DFT results

formula	symmetry	case	functional	remark	V/N [Å^3/atom]	lab value
Hf1 W1	Cmmm	-	r²SCAN	-	18.2	-
cubic CaNbO3	-	-	LDA	-	12.6	-
Al1 As1 B3 P3	P3m1	-	PET-MAD-S 1.6 (machine-learned potential)	-	14.1	-
Ta2 Ti1 W1	C2/m	C2/m configuration, 67% heteroatomic pairs	PBE	-	17.3	-
N2 W1 Zr1	R-3m	-	PBE	-	11.1	-
ordered Zr0.75Ti0.25Se2	P-43m	-	PBEsol	-	22.7	-
Al1 C1 Mn3	Pm-3m	FM	PBE	-	11.0	-
rock-salt lead(II) selenide	-	under 1.5 GPa	GFN1-xTB (tight binding)	-	25.6	PbSe (Fm-3m) at ambient pressure: volume = 28.67 Å³/atom (298 K, diffraction)
As1 Ga2 In2 N3	P3m1	-	GFN1-xTB (tight binding)	doubtful: it relaxed to a cell whose proportions differ from the given one's by over 8%	16.3	-
Co2 K1 O3 Rb1	R-3m	-	PBEsol	not the ground state	23.0	-
ordered Ta0.5Nb0.5Si	R-3m	-	PET-MAD-S 1.6 (machine-learned potential)	-	16.7	-
C1 Hf1 Nb1 Si1	R3m	-	PET-OMAD-S (machine-learned potential)	-	14.5	-
hafnium orthosilicate (HfSiO4)	C222_1	-	SevenNet-0 (machine-learned potential)	-	21.5	HfSiO4 (I41/amd): volume = 10.73 Å³/atom (diffraction)
TiSiO4	P4122	-	rigid-ion Morse (force field)	-	20.0	-
LaYLu2O6	Pm	-1% uniaxial strain along [100]	PBEsol	-	13.6	-
Mg1 Pb1 Se2	P3m1	under 2 GPa	CHGNet 0.3.0 (machine-learned potential)	-	30.0	-
NiAg2In	P3m1	at 8 GPa	PBEsol	-	15.4	-
Nb1 Ti3	Imm2	ε_biax = -2% in the (100) plane	PBE	-	17.1	-
In3GaSe4	I-42m	-	r²SCAN	-	27.2	-
alpha-Ta2C	P-3m1	-0.5% biaxial strain in the (0001) plane	PET-MAD-S 1.6 (machine-learned potential)	-	13.7	unstrained Ta2C (P-3m1): volume = 13.77 Å³/atom (293 K, diffraction)
Al3 B5 N8	Pmm2	under 0.5 GPa	rev-vdW-DF2	-	10.1	-
Au1 Ga3	Pm-3n	-	r²SCAN	-	17.9	-
Pb2 Se5 Sn8 Te5	Cm	ε_biax = -0.8% in the (001) plane	PET-MAD-S 1.6 (machine-learned potential)	-	30.6	-
As2 Ga4 P1 Sb1	Amm2	-	GFN1-xTB (tight binding)	-	24.8	-
magnesium metastannate (MgSnO3)	R32	under 5 GPa	r²SCAN	-	10.9	-
BST50 (BaSrTi2O6)	R3m	ε_biax = +1% in the (0001) plane	PBEsol	-	12.5	-
Cu5S3Se2	R3m	-	LDA	-	17.8	-
bismuth tetroxide (BiO2)	P4_2/mnm	-	PET-OMat-S (machine-learned potential)	-	16.0	BiO2 (P21/m): volume = 23.80 Å³/atom (298 K, diffraction)
Br2 Mg1 P2 Y2	R3m	-	r²SCAN	-	28.7	-
B1 silver(I) bromide	-	-	PBE+D3	-	24.1	volume = 24.07 Å³/atom (diffraction)
Cu1 Na1 O1	I4/mmm	-	RPBE	-	16.6	volume = 15.27 Å³/atom (diffraction)
ordered InP0.25As0.75	Pmm2	-	GFN1-xTB (tight binding)	-	27.7	-